SnGa2Co3 in P-6m2 by r2SCAN meta-GGA => volume 15.4 Å³/atom
boron trifluoride (BF3) in Cmcm by optB86b-vdW => volume 13.7 Å³/atom [observed: BF3 (P-1): volume = 14.54 Å³/atom (diffraction)]
GaCa5Si2 in I4/mcm by r2SCAN meta-GGA => formation energy -0.52 eV/atom
barium peroxide (BaO2) in P6_3/mmc by HSE06 hybrid DFT => calculated band gap 3.48 eV
TiPdF6 in P312 by r2SCAN meta-GGA => formation energy -2.82 eV/atom
Mn4RbS4Cl in Cmmm by DFT (PBE) => formation energy -0.84 eV/atom
Co2ZrGe2 in I4/mmm by DFT (PBE) => volume 14.7 Å³/atom
TiBa3O5 in I4cm by r2SCAN meta-GGA => magnetic moment 0.00 μB/atom
MgMn2O4 in I41/amd by r2SCAN+U+rVV10 => magnetic moment 0.00 μB/atom [observed: MgMn2O4 (phase not stated): saturation moment per atom = 0.029 μB (4.2 K, approximate)]
ordered TiSe0.5S1.5 in Pm by r2SCAN+rVV10 => volume 20.0 Å³/atom
TlCu2S2 in I4/mmm by r2SCAN meta-GGA => share of S p in the states at the Fermi level 54 %
(C2H6O)(Cl2) in Cm by r2SCAN+D4 => volume 12.1 Å³/atom
Cu3IrEu2 in R-3m by r2SCAN meta-GGA => calculated band gap 0.00 eV
thallium cobalt trichloride (TlCoCl3) in P6_3/mmc by r2SCAN+rVV10 => density 5.22 g/cm³, energy above competing phases -7 meV/atom, cohesive energy 3.40 eV/atom
CrVGeC in P6_3mc, spin-restricted by r2SCAN meta-GGA => volume 11.3 Å³/atom
TlIO3 in R3m by DFT (PBE) => magnetic moment 0.00 μB/atom